Calculated properties

We ran DFT-r2SCAN on trigonal N3Nb4P2 (P-3m1, #164) and found that its net magnetic moment μ is 0.00 Bohr magnetons per atom.
When monoclinic Ca2Cl6Ru (C2/m, #12) is calculated with DFT-HSE06, the calculated Eg^dir is 3.48 eV.
We ran DFT-HSE06 on rhombohedral Mo3O48UY24 (R-3, #148) and found that its calculated VBM–CBM gap is 3.69 eV.
When rhombohedral NaInO2 (sodium indate) (R-3m, #166) is calculated with DFT-r2SCAN, the G-modulus is 64 GPa and the elastic modulus is 159 GPa.
We ran DFT-r2SCAN on the (11-21) surface of YCo4B (P6/mmm) and found that its surface energy σ is 2.23 J/m².
We ran DFT-r2SCAN on rhombohedral LiS2Sc (R-3m, #166) and found that its G-modulus is 39 GPa and its elastic modulus is 97 GPa.
We ran DFT-HSE06 on KBa3CaB3N6 (R-3m) and found that its net magnetic moment μ is 0.00 Bohr magnetons per atom.
When cubic CaGe3Pd(110) surface (Pm-3n, #223) is calculated with DFT-PBEsol, the surface energy σ is 0.77 J/m².
We ran DFT-r2SCAN on tetragonal Al8Nb3Ti (I4/mmm, #139) and found that its net magnetic moment μ is 0.00 Bohr magnetons per atom.
We ran DFT-r2SCAN on tetragonal Be4CdMgTe8Zn2 (P-4, #81) and found that its calculated density is 5.15 g/cm3, its energy relative to competing phases is 27 meV/atom and its cohesive energy is 2.99 eV atom⁻¹.
We ran DFT-r2SCAN on CaLuSi2 (Pmma) and found that its G-modulus is 56 GPa and its elastic modulus is 133 GPa.
When interstitial H in Na2WO4 (Fd-3m) is calculated with the study of a defect (r²SCAN, against HSE06's band edges), the defect formation enthalpy at mid-gap EF under the growth conditions most favourable to the defect is 1.53 eV.
When tetragonal Cs2GeMgSe2Te2 (P-421m, #113) is calculated with HSE06+D3, the calculated VBM–CBM gap is 2.08 eV.
When monoclinic Ag2AlCd2O12V3 (Cc, #9) is calculated with DFT-PBEsol, the bulk modulus is 102 GPa.
When monoclinic Ni3O8Zn2 (C2/m, #12) is calculated with r²SCAN+U, the ΔHf is -1.04 eV atom⁻¹.
When tetragonal ReV2(110) surface (P42/mnm, #136) is calculated with DFT-r2SCAN, the work function is 4.55 eV.
We ran DFT-r2SCAN on a neutral vacancy on the zirconium sublattice (V_{Zr}) in half-Heusler BiNiZr and found that its vacancy-induced Δμ_tot is 0.00 μ_B.
We ran DFT-r2SCAN on rhombohedral Al3FeTi2(11-23) surface (R-3m, #166) and found that its surface energy σ is 1.82 J/m².
When hexagonal Al2C2Nb3 (P63/mmc, #194) is calculated with DFT-r2SCAN, the bulk modulus is 170 GPa.
We ran r²SCAN+rVV10 on Li3NbSe4 (Pmn21) and found that its ΔHf is -1.14 eV atom⁻¹.
When NaScTi2Se2S4 (C2/m) is calculated with r²SCAN+rVV10, the mean atomic volume is 22.6 Å3/atom.
Experimentally, Tb2Ge2O7 (P41212) has a volume of 13.32 Å³/atom (diffraction). We ran DFT-r2SCAN on tetragonal Tb2Ge2O7 (terbium digermanate) (P41212, #92) and found that its mean atomic volume is 13.2 Å3/atom.
When tetragonal Bi2Na (P-421m, #113) is calculated with r²SCAN+rVV10, the calculated density is 7.11 g/cm3, the energy relative to competing phases is 125 meV/atom, the cohesive energy is 2.21 eV atom⁻¹ and the density of states at the Fermi energy is 0.48 per eV per atom.
We ran a hybrid's calculation of manganese's light (HSE06 ΔSCF on r²SCAN+U's structure, scaled to measurement) on trigonal As2MgO6 (P-31m, #162) and found that its photon energy of Mn(II) emission is 2.06 eV.
We ran DFT-HSE06 on orthorhombic AlCsMgS3 (C2221, #20) and found that its calculated Eg^dir is 4.49 eV.
We ran DFT-r2SCAN on monoclinic Nd(IO3)3 (neodymium(III) iodate) (P21/c, #14) (remark: 4f levels left out) and found that its calculated VBM–CBM gap is 3.94 eV.
When Ta3Ru (Immm) is calculated with DFT-r2SCAN, the bulk modulus is 239 GPa.
When Sn on Sb's site in Cs2Sb2TeS3 (P-1) is calculated with r²SCAN+rVV10, against HSE06's band edges, the trap depth of the deepest defect level, relative to the nearest band edge is 0.95 eV and the acceptor ionization energy ΔEA from the valence band edge is 0.95 eV.
We ran DFT-HSE06 on MoTe2O7 (P21/c) and found that its calculated Eg^dir is 4.06 eV and its calculated Eg (with SOC) is 3.96 eV.
When triclinic Ga10HMg4N20Sn5Zn (P1, #1) (treated as non-magnetic) is calculated with DFT-r2SCAN, the calculated density is 5.63 g/cm3, the cohesive energy is 4.14 eV atom⁻¹ and the density of states at the Fermi energy is 0.041 per eV per atom.
When monoclinic As8Bi14S12SnTc (Pm, #6) is calculated with DFT-r2SCAN, the G-modulus is 18 GPa and the elastic modulus is 43 GPa.
We ran r²SCAN+rVV10 on monoclinic Zn2P2S6 (zinc hexathiohypodiphosphate) (C2/c, #15) and found that its ΔHf is -0.49 eV atom⁻¹.